Calculated properties

[DFT (PBEsol)] aluminium antimonide: bulk modulus B_0 = 54 GPa; vs lab value: bulk modulus 58.2 GPa (zincblende)
[r²SCAN+D3] alpha-CsCl (Pm-3m): polycrystalline shear modulus G = 11.9 GPa, aggregate Young's modulus = 29.8 GPa, ν_iso = 0.249, elastic stiffness coefficient c11 = 38.8 GPa, elastic stiffness coefficient c12 = 10.2 GPa, elastic stiffness coefficient c13 = 10.2 GPa; vs lab value: shear modulus 10.03 GPa (CsCl type, 298 K, Hill average from single-crystal constants, ultrasonic pulse), Young's modulus 25 GPa (cubic, 293 K, polycrystal average from single-crystal data), Poisson's ratio 0.27 (cubic, 293 K, polycrystal average from single-crystal data), C11 36.4 GPa (cesium chloride), C12 9.2 GPa (CsCl structure, single crystal, 298 K, adiabatic, ultrasonic)
[r2SCAN meta-GGA] A15 AuNb3: longitudinal wave velocity v_l = 5.04 km/s, transverse speed of sound = 2.48 km/s, θ_Debye = 311 K; vs lab value: Debye temperature 280 K (A15, calorimetric)
[HSE06 hybrid DFT] delta-titanium(II) hydride: net magnetic moment μ = 0.10 μ_B/atom
[rev-vdW-DF2] hexagonal iron monogermanide (No. 191) (remark: in its own antiferromagnetic order): net magnetic moment μ = 0.00 μ_B/atom; vs lab value: FeGe (cubic B20, P213): saturation moment per atom 0.5 μB
[AM05] B2 ScRu (Pm-3m): lattice constant a = 3.165 angstrom; vs lab value: a = 3.203 Å (experimental lattice constant quoted from earlier work)
[vdW-DF3-opt2] nickel: longitudinal wave velocity v_l = 6.12 km/s, transverse speed of sound = 3.30 km/s, θ_Debye = 493 K; vs lab value: longitudinal speed of sound 6.04 km/s (polycrystal, 295 K), transverse speed of sound 3 km/s (isotropic), Debye temperature 375 K (fcc)
[rev-vdW-DF2] germanium: elastic stiffness coefficient c33 = 106 GPa, elastic stiffness coefficient c44 = 56.9 GPa, elastic stiffness coefficient c66 = 56.9 GPa; vs lab value: C44 67.1 GPa (single crystal, 298 K)
[r²SCAN with independent particles and HSE06's gap, where absorption reaches 1 per μm] inverse perovskite barium lithium fluoride, r²SCAN-relaxed geometry: computed E_g (optical) = 9.60 eV; vs lab value: band gap 9.8 eV
[an optimally tuned hybrid] δ-dierbium trisulfide (No. 11), r²SCAN-relaxed geometry (remark: 4f levels left out): computed electronic band gap = 2.85 eV; vs lab value: band gap 2.58 eV (monoclinic, single crystal)
[DD-r²SCANH with spin-orbit coupling] InP2Se6Tl (No. 2), using the r2SCAN-rVV10 relaxed structure: computed electronic band gap = 2.41 eV
[PBEsol, at 300 K with vibrations, on the crystal relaxed again in that] rhombohedral praseodymium orthoaluminate: mean atomic volume = 10.8 A^3/atom; vs lab value: volume 10.78 Å³/atom (diffraction)
[PBE+D3] Cu3SbSe4 (No. 121): polycrystalline shear modulus G = 20.2 GPa, aggregate Young's modulus = 55.0 GPa, ν_iso = 0.363, elastic stiffness coefficient c11 = 84.3 GPa, elastic stiffness coefficient c12 = 58.8 GPa, elastic stiffness coefficient c13 = 58.3 GPa; vs lab value: shear modulus 19 GPa (298 K), Young's modulus 53 GPa (298 K), Poisson's ratio 0.3 (polycrystal, 96.6% dense, 295 K, from measured sound velocities)
[rVV10] orthorhombic BeSiN2 (Pna21): mean atomic volume = 8.6 A^3/atom; vs lab value: volume 8.36 Å³/atom (diffraction)
[r²SCAN+rVV10] SrGeO3 (Pm-3m): mean atomic volume = 10.9 A^3/atom; vs lab value: SrGeO3 (C2/c): volume 15.91 Å³/atom (293 K, diffraction)
[vdW-DF2] BaO11V6 (No. 194): net magnetic moment μ = 0.56 μ_B/atom